Computed values

Crystal  Symmetry  Case  Method  Remark  Result  measured
Al5As4Sb  I-4  +0.75% uniaxial strain along [001]  GFN1-xTB (tight binding)  -  atomic volume 22 A^3/atom  -
CuRh4Sr2Sb3  P-4m2, no. 115  -  SevenNet-l3i5 (machine-learned potential)  without LO-TO splitting  highest phonon wavenumber at q = 0 (without LO–TO splitting) 202 cm^-1  -
HgPd2MgSr  I-4m2, no. 119  cell parameters taken from SrMgPd2Zn  LDA (VWN)  -  N(E) within ~0.2 eV of EF 0.356 states/eV per atom  -
Nd2MnIr4As3  P-4m2  -  SevenNet-l3i5 (machine-learned potential)  doubtful: it relaxed to a cell whose proportions differ from the given one's by over 8%  K0 135 GPa  -
SiO2  C2, no. 5  -  DFT-PBEsol  -  electron effective mass 0.58 m_e  SiO2 (amorphous): electron mass = 0.5 m_e (film, tunnelling effective mass, thermally grown thin oxide, Fowler-Nordheim tunnelling)
Ni2PdPt2Co3  Pmmm, no. 47  -  DFT-PBEsol  -  magnetic moment per atom 1.0 μB/atom  -
cubic NiP2  -  -  PET-MAD-S 1.6 (machine-learned potential)  -  K0 152 GPa  -
Pb2La4O  I4/mmm, no. 139  ε_[100] = -3.6%, uniaxial  DFT-r2SCAN  -  N(E) within ~0.2 eV of EF 1.078 states/eV per atom; strain energy per atom 10.97 meV/atom; axial stress under uniaxial loading (tensile positive) -3.548 GPa  -
SnCa6Sr6Si5  P-6, no. 174  -0.75% (0001) biaxial strain  PBE0  -  calculated E_gap 1.1 eV  -
PtSi  Pmmn, no. 59  -  DFT-r2SCAN  -  N(E) within ~0.4 eV of EF 0.236 states/eV per atom  -
RhHfLiGe  F-43m, no. 216  -  vdW-DF-C09  -  atomic volume 15 A^3/atom  -
Hf3S4Te2  P3m1, no. 156  -  DFT-r2SCAN  -  N(E) within ~0.2 eV of EF 0.190 states/eV per atom  -
PtTi3S8  R-3m, no. 166  -  GW (G0W0 from HSE06)  -  calculated minimum direct energy gap 1.019 eV  -
C6Al2Cl10N2S4  P-1  at 1 GPa  r2SCAN+D3(BJ)  -  lattice parameter along the a axis 6.791 Å; lattice constant b 7.023 Å; lattice constant c 11.32 Å; ρ_calc 2.151 g/cm3; average nearest-neighbour interatomic distance 1.759 Å; minimum first-shell coordination distance d_min of N 1.339 Å  C6Al2Cl10N2S4 (P-1): a = 7.202, b = 7.229, c = 11.284 Å (293 K, X-ray diffraction, on the paper's own axes)
NiGe  C2/m, no. 12  +1.5% (001) biaxial strain  DFT-HSE06  -  calculated E_gap 0.0 eV  -
ordered MgSe0.125Te0.875  Fmm2, no. 42  +1.5% (100) biaxial strain  DFT-HSE06  -  calculated E_gap 3.0 eV  -
Ga5PAs2Sb2  I-4m2  -  rSCAN  -  electron effective mass 0.04 m_e  -
AlGaPd2Co2Ti2  P-4m2, no. 115  -  DFT-HSE06  -  formation energy per atom -0.8 eV atom⁻¹  -
PtNi2Ga  I-4m2  at 10 GPa  MS1  -  N(E) within ~0.2 eV of EF 1.248 states/eV per atom; Fermi-surface average of vF 2.265 10⁵ m/s  -
SrRh2SiGe  Cm  -  MS1  doubtful: it includes the strain energy of another functional's geometry  formation energy per atom -0.8 eV atom⁻¹  -
C14H14N4S4  P-1, no. 2  -  vdW-DF3-opt2  -  atomic volume 11 A^3/atom  -
TiHfYKO6  F-43m, no. 216  2 GPa  PBE0  -  calculated minimum direct energy gap 4.543 eV  -
orthorhombic CsPbBr3  Pnma  +1% uniaxial strain along [001]  DD-r2SCANH  -  calculated minimum direct energy gap 4.807 eV  -
Mo4Ti3  I4/mmm, no. 139  5 GPa  vdW-DF2  -  atomic volume 16 A^3/atom  -